Calculated properties

According to PBEsol, face-centered cubic Ru (remark: doubtful: it includes the strain energy of another functional's geometry) has an energy with respect to the hexagonal close-packed structure of 133.6 meV atom⁻¹.
At the TPSS level, TaNbO5 [Pm, #6] ((001)-plane biaxial strain: +1.5%) (remark: doubtful) shows an electron band mass of 0.44 m_0.
According to PBE, NbSi2 [I4/mmm, #139] (keeping the MoSi2 lattice) (remark: without LO-TO splitting) has a maximum zone-center phonon frequency (no LO-TO splitting) of 386 cm⁻¹.
At the PBEsol level, AlB2-type ZrB2 [P6/mmm, #191] shows an elastic constant C33 of 453.6 GPa, an elastic constant C44 of 266.2 GPa, a polycrystalline Poisson's ratio ν (Hill average) of 0.134, a longitudinal sound speed in the polycrystalline material of 9.632 km/s, an isotropic aggregate VS of 6.262 km/s and an elastic Debye temperature θD of 946.1 K. Experiment gives it a C33 of 436 GPa (hexagonal), a C44 of 248 GPa (hexagonal), a Poisson's ratio of 0.11 (polycrystal) and a Debye temperature of 910 K.
According to PBEsol, Sc2O3 [R-3c, #167] (+1% axial strain in the [0001] direction) (remark: without LO-TO splitting) has a maximum zone-center phonon frequency (no LO-TO splitting) of 636 cm⁻¹. Measurements on unstrained Sc2O3 (Ia-3) find a highest zone-centre phonon of 669 cm⁻¹ (powder, Raman).
According to r2SCAN, W4N3 [I4/mmm, #139] has an atomic volume of 11 Å³ per atom.
At the r2SCAN level, In2VPO8 [Amm2, #38] (under biaxial strain of +3.6% in the (001) plane, other dimensions fixed) (remark: doubtful) shows a hole effective mass mh* harmonically averaged over directions of 1.784 m_0.
According to PBE, ordered TaAs0.5P0.5 [Pmm2, #25] has an atomic volume of 17 Å³ per atom.
At the PET-OMAD-S (machine-learned potential) level, CsCu2Br3 [Cmcm, #63] (-1% axial strain in the [010] direction) shows a strain energy Es of 0.084 meV atom⁻¹ and a σ_uniaxial (tensile > 0) of -0.101 GPa.
At the PBEsol level, MnFe2Ni3 [C2/m, #12] shows a unit-cell edge length a of 12.80 angstrom, a lattice constant b of 2.446 angstrom, a c lattice constant of 4.314 angstrom, a density of 8.931 g/cm3, a ⟨dNN⟩ of 2.446 angstrom and a ∠(a, c) of the conventional cell of 109.3 deg.
At the PBE0@PBE level, SnGeSi2O8 [Imm2, #44] (P = 5 GPa) shows a calculated energy band gap of 5.5 eV.
According to MACE-MPA-0 (machine-learned potential), ordered CoGe0.25Si0.75 [R3, #146] (+1% axial strain in the [1-100] direction) has an atomic volume of 11 Å³ per atom.
At the PBE+D3(BJ) level, TiMoSe4 [Pmma] (at 1 GPa) shows a largest Ti–ligand distance in the first coordination shell of 2.580 angstrom and a volumetric change of -1.899 %.
According to PBE, Sr2BiTaO6 [Pmm2, #25] (keeping the Ba2BiTaO6 lattice) (remark: doubtful) has a hole effective mass mh* harmonically averaged over directions of 1.085 m_0.
According to PBEsol, Al3P2As [P3m1, #156] (+1.5% axial strain along [0001] at fixed cross-section) has a ⟨dNN⟩ of 2.399 angstrom, a shortest Al–X distance (X in the first shell) of 2.390 angstrom and a largest Al–ligand distance in the first coordination shell of 2.478 angstrom.
At the PBE level, Sn2Pb3Si3 [Pm, #6] (remark: doubtful: it relaxed to a cell whose proportions differ from the given one's by over 8%) shows a N(E) within ~0.2 eV of EF of 0.372 states/eV per atom.
At the PBEsol level, Ga3AlSb4 [Amm2] (at 1.5 GPa) shows a unit-cell edge length a of 4.297 angstrom, a lattice constant b of 8.594 angstrom, a c lattice constant of 12.14 angstrom, a density of 5.359 g/cm3, a ⟨dNN⟩ of 2.627 angstrom and a mean bond length between the Sb site and its 4 nearest neighbours of 2.630 angstrom.
At the SevenNet-l3i5 (machine-learned potential) level, TaMo3As4 [Pmm2, #25] shows an atomic volume of 17 Å³ per atom.
According to PBE, VSi [Cmmm, #65] has an atomic volume of 13 Å³ per atom.
According to PBEsol, ordered Al1.5In0.5O3 [Pc, #7] has a formation energy from the elements of -2.7 eV atom⁻¹.
According to HSE06, ZrO2 [Pca21] has a calculated minimum direct band gap of 5.665 eV. As measured, ZrO2 (monoclinic, P21/c) has a smallest direct gap of 5.3 eV (electron energy loss spectroscopy).
At the LDA level, Ti4C3N [Pm-3m, #221] shows a N(E) within ~0.2 eV of EF of 0.223 states/eV per atom, a Hill-averaged shear modulus GH of 215.9 GPa, a Hill Young's modulus EH of 520.7 GPa, an elastic constant C11 of 624.8 GPa, an elastic constant C12 of 130.6 GPa and an elastic constant C44 of 197.2 GPa.
At the HSE06 level, ordered In0.5Ga0.5P [P3m1, #156] shows a calculated minimum direct band gap of 1.531 eV. Experimentally, In0.5Ga0.5P (alloy, F-43m) has a band gap of 1.98 eV.
At the PBE level, AgBiO2 [R-3m, #166] shows a calculated energy band gap of 0.9 eV.